Al$_4$CaSrO$_8$ (100) [P2$_1$] by r2SCAN meta-GGA => surface energy 1.28 J/m2
Al4SiC4 [P63mc] by an optimally tuned hybrid => calculated band gap E$_g$ 2.20 eV; vs experiment: band gap 2.5 eV (hexagonal wurtzite-type Al4SiC4, phase modulated spectroscopic ellipsometry)
ZnTi$_4$N$_2$ (023) [Cmcm] by r2SCAN meta-GGA => workfunction 3.63 eV
oxovanadium(IV) sulfate (VO(SO$_4$)) [P4/nmm] by HSE06 hybrid DFT => calculated min. direct gap 3.95 eV, density ρ 3.20 g/cm³, decomposition energy (negative if stable) 15 meV atom⁻¹; vs experiment: VO(SO4) (α, P4/n): density 3.36 g/cm³ (powder, X-ray density)
dipotassium tritelluride (K$_2$Te$_3$) [Pnma] by r²SCAN+rVV10 => volume 36.8 Å³/atom; vs experiment: volume 38.32 Å³/atom (diffraction)
titanium(IV) carbonate (Ti(CO$_3$)$_2$) [P2$_1$/c] by the RPA on the rivals' mixture (on r²SCAN's orbitals) => RPA energy relative to competing phases 115 meV atom⁻¹
InCuI$_4$ [I$\bar{4}$] by HSE06 hybrid DFT => calculated min. direct gap 2.42 eV, calculated fundamental gap including spin–orbit effects 2.16 eV
Ca2Hf7O16 [R-3] by DD-RSH-CAM with spin-orbit coupling => calculated band gap E$_g$ 7.10 eV
MoZn7 [Fm-3m], interstitial He by r2SCAN meta-GGA => net spin moment change of the simulation cell after inserting one helium atom 0.00 μ_B
AgLaCaF$_6$ [P3] by PBE0 => calculated band gap E$_g$ 6.12 eV
Ag$_3$Pd$_6$Sb [P2$_1$/m] by r2SCAN meta-GGA => ΔE$_f$ -0.20 eV atom⁻¹
PdLaKO$_3$ [Immm] by r2SCAN meta-GGA => volume 16.5 Å³/atom; vs experiment: PdLaKO3 (C2/m): volume 15.97 Å³/atom (294 K, diffraction)
β-BiFeO3 [Pnma], (110) surface by r²SCAN+U => surface energy 0.88 J/m2
Rh$_3$Sr$_2$Ge [R$\bar{3}$m] by r2SCAN meta-GGA => density ρ 8.11 g/cm³, decomposition energy (negative if stable) 9 meV atom⁻¹, atomisation energy per atom 4.49 eV atom⁻¹, density of states at the Fermi level 0.49 per eV per atom
Ag$_3$AsSe$_4$ [Pmn2$_1$] by HSE06 hybrid DFT => calculated min. direct gap 0.77 eV, calculated fundamental gap including spin–orbit effects 0.72 eV, density ρ 5.63 g/cm³, decomposition energy (negative if stable) 6 meV atom⁻¹
MnAl7Ru8O32 [P-1] by r2SCAN meta-GGA => modulus of rigidity 117 GPa, Young modulus 301 GPa